Simulation summary

| formula | space group | system | functional | result | measured |
|---|---|---|---|---|---|
| cubic InCuAu2 | Fm-3m | - | PET-MAD-S 1.6 (machine-learned potential) | shear modulus (Hill average) 6.86 GPa; Young's modulus (Hill average) 20.18 GPa; elastic constant C11 117.6 GPa; elastic constant C12 116.7 GPa; elastic constant C44 20.68 GPa; Poisson's ratio (Hill average) 0.471 | - |
| MnAl | Pm-3m | - | MN12-SX | computed band gap 0.00 eV | - |
| hexagonal ZrCuLa3S7 | P6_3 | (10-10) biaxial strain, ε = -1.2% | DFT-r2SCAN | electron effective mass 0.77 m_e | - |
| tetragonal CuCr5 | P4/mmm | - | RPA@r2SCAN | formation energy 0.18 eV/atom | - |
| Mo3Mg | Pm-3n | - | DFT-HSE06 | bulk modulus 210 GPa | - |
| C10H4Br2N4S4 | P21/c | at 3 GPa | rVV10 | electron effective mass 1.60 m_e | - |
| trigonal Pt3Ti2ZrSi3 | P3m1 | (0001) biaxial strain, ε = -1% | DFT-PBEsol | electron effective mass 0.47 m_e | - |
| monoclinic PbSnLa4O10 | P2/m | - | PET-OMat-S (machine-learned potential) | volume 14.2 Å³/atom | - |
| trigonal Fe6O | P-31m | - | PET-OMat-S (machine-learned potential) | lowest optical phonon at the zone centre (negative if imaginary) 82.70 cm⁻¹ | - |
| tetragonal Al4W | I4/m | - | RPA@r2SCAN | formation energy -0.11 eV/atom | - |
| hexagonal AlHf4C2Se | P-6m2 | (0001) biaxial strain, ε = -0.75% | optB88-vdW | density of states within about 0.2 eV of the Fermi level 0.202 states/eV per atom | - |
| trigonal SnKCsF6 | P312 | - | SevenNet-l3i5 (machine-learned potential) | volume 24.0 Å³/atom | - |
| orthorhombic GaNdO3 | Pnma | (001) biaxial strain, ε = +3% | DFT-PBEsol | volume 11.8 Å³/atom | unstrained GaNdO3 (Pnma): volume = 11.44 Å³/atom (diffraction) |
| orthorhombic Al2YLaO6 | Imm2 | -1.6% uniaxial deformation along [100] | PET-OMat-S (machine-learned potential) | energy relative to the unstrained cell 2.764 meV/atom; uniaxial stress, positive in tension -5.143 GPa | - |
| monoclinic AlIn5P6 | Pm | - | DFT-PBEsol | formation energy -0.26 eV/atom | - |
| tetragonal MoNb5 | P4/mmm | [001]–[110] shear strain: +3.6% | OFR2 | density of states within about 0.2 eV of the Fermi level 1.173 states/eV per atom; energy relative to the unstrained cell 1.879 meV/atom; shear stress 1.042 GPa | - |
| PtPd8 | I4/mmm | - | DFT-PBEsol | density of states within about 0.2 eV of the Fermi level 2.082 states/eV per atom | - |
| tetragonal WV2Ge2 | P4/mbm | - | DFT-r2SCAN | volume 14.3 Å³/atom | - |
| cubic ordered V6WSi0.5Ge0.5 | Fm-3 | - | DFT-r2SCAN | formation energy -0.21 eV/atom | - |
| rhombohedral NbS2 | R-3m | -2% uniaxial deformation along [11-20] | r2SCAN+D3(BJ) | computed band gap 0.00 eV | unstrained NbS2 (2H, P63/mmc): band gap = 0 eV (a metal, no gap) |
| BaSbTe2F | P21/c | - | r2SCAN+D3(BJ) | electron effective mass 0.36 m_e | - |
| tetragonal Ru2LaAsP | I4mm | - | DFT-HSE06 | computed band gap 0.00 eV | - |
| monoclinic NiGe | C2/m | (001) biaxial strain, ε = +1% | DFT-HSE06 | computed band gap 0.00 eV | - |
| MnCu2 | Pnma | on the lattice of MnPt2 | DFT-PBEsol | magnetic moment 0.00 μB/atom | - |